DFT results

carobbiite (potassium fluoride)
functional: LAK
bulk modulus: 42 GPa
experimental value: bulk modulus = 30.89 GPa (rock salt, 300 K, isothermal, from single-crystal constants, ultrasonic pulse)

copper (Cu)
functional: revTPSS
elastic constant C33: 219 GPa
elastic constant C44: 104 GPa
elastic constant C66: 104 GPa
experimental value: C44 = 75.4 GPa (at room temperature, by averaging published measurements, on single crystals), C66 = 75.2 GPa (single crystal)

Bi4GeTe7 (P-3m1)
functional: r2SCAN+rVV10
volume: 33.5 Å³ per atom

tantalum pentachloride (TaCl5) (C2/m)
functional: r2SCAN, corrected for spin-orbit coupling
energy of formation: -1.59 eV per atom
experimental value: formation enthalpy = -858 kJ/mol, or -1.48 eV/atom (monoclinic)

AuBe5-type ZrNi5
functional: r2SCAN
spin moment of Zr: 0.12 μB
spin moment of Ni: 0.71 μB

B2 CoAl (Pm-3m)
functional: vdW-DF3-opt2
spin moment of Co: 0.00 μB

CuSiO3·H2O (R-3)
functional: optB86b-vdW
volume: 10.1 Å³ per atom
experimental value: volume = 9.34 Å³/atom (diffraction)

orthorhombic LaFeO3 (Pnma)
functional: PBE0
computed least direct gap: 4.40 eV

cubic CoSe2 (Pa-3)
functional: PBE
net moment: 0.29 μB per atom

cubic barium stannate (Pm-3m)
functional: HSE06
remark: of the electrons alone, at long wavelengths
refractive index: 2.02
birefringence: 0.000
experimental value: refractive index = 2.07

scheelite-type lead tungstate
functional: RPBE
bulk modulus: 55 GPa
experimental value: bulk modulus = 66 GPa (powder, equation of state fitted to measured pressure-volume data)

copper oxysulfate (Cu2O(SO4)) (C2/m)
functional: vdW-DF3-opt2
remark: in its own antiferromagnetic order
net moment: 0.00 μB per atom
experimental value: CuS0.5O2.5 (alloy, C2/m): saturation moment per atom = 0.0575 μB (along b, 1.5 K, neutron diffraction)

europium(II,III) sulfide (Eu3S4) (I-43d)
functional: RPBE
net moment: 2.71 μB per atom

xenotime holmium phosphate
functional: BEEF-vdW
remark: without LO-TO splitting
top optical phonon: 1011 cm⁻¹
experimental value: highest zone-centre phonon = 1057 cm⁻¹ (Raman)

A15 Cr3Ga (Pm-3n)
functional: MS2
energy of formation: 0.08 eV per atom
experimental value: formation enthalpy = -47.1 kJ/mol, or -0.122 eV per atom (give or take 0.019, by high-temperature direct synthesis calorimetry)

Y5Si3 (P63/mcm)
functional: LDA
energy of formation: -0.77 eV per atom